Formula & Symmetry & Functional & Result & observed \\
\hline
BiAlO$_{4}$ & I4$_{1}$md & r²SCAN & G 89 GPa; Young's modulus of elasticity 230 GPa & - \\
MgAl2C2 & P3m1 & r²SCAN & mean atomic volume 12.3 Å^3/atom & MgAl2C2 (P-3m1): volume = 11.49 Å³/atom (298 K, diffraction) \\